Calculated properties

triclinic Ag3AuHg2O8 in #2, uniaxial [100] strain of -1% by DFT (LDA) -> theoretical smallest direct gap 0.799 eV
trigonal CoAgCuAl5 in #156 by DFT-PBEsol -> theoretical band gap 0.00 eV
hexagonal Cs2AgAuTe2 in #187 by HSE12 -> theoretical smallest direct gap 0.463 eV, hole mass (harmonic mean over directions) 0.073 m_e
orthorhombic LiGa3 in #65 by DFT-PBEsol -> volume 16.5 Å³/atom
tetragonal KBaHgSb in #129 by DFT (LDA) (remark: doubtful: it includes the strain energy of another functional's geometry) -> energy relative to the F-43m order 25.27 meV/atom
rhombohedral Pb3CdSe2Te2 in #166 by B3PW91 -> theoretical band gap 1.41 eV
La2W2C3 in C2/m by DFT (r2SCAN) -> mean distance from the W site to its 4 nearest neighbours 2.102 Å
orthorhombic ordered In0.5Ga0.5S0.5Se0.5 in #31, (001) in-plane biaxial strain of -1% by HSE06@PBE -> theoretical band gap 2.10 eV
In5AlN4As2 in P3m1, on the lattice of In5AlN4P2 by hybrid DFT (HSE06) -> theoretical band gap 0.00 eV
monoclinic CaNb2Se6 in #12 by DFT-PBEsol -> formation energy -0.80 eV/atom
rhombohedral Mo3Co3Cu in #160, 12 GPa by DFT-PBEsol -> volume 12.2 Å³/atom
triclinic Cs2Cu2ZrTe4 in #1 by DFT (r2SCAN) (remark: doubtful) -> electron effective mass 1.52 m_e
Sn7Ge5Pb2 in Cm by PET-MAD-S 1.6 (machine-learned potential) (remark: without LO-TO splitting) -> highest zone-center phonon 241 cm-1
Ag2CdSnTe4 in I-42m, +2% uniaxial strain along [001] by hybrid DFT (HSE06) -> theoretical smallest direct gap 0.551 eV
monoclinic ordered SnCd0.5Hg0.5Te2 in #10 by BLYP (remark: doubtful: it includes the strain energy of another functional's geometry) -> formation energy -0.17 eV/atom
wurtzite-stannite Cu2HgGeS4, (010) in-plane biaxial strain of +0.75% by MACE-MPA-0 (machine-learned potential) -> volume 20.7 Å³/atom [lab value: unstrained Cu2HgGeS4 (I-42m): volume 19.84 Å³/atom (diffraction)]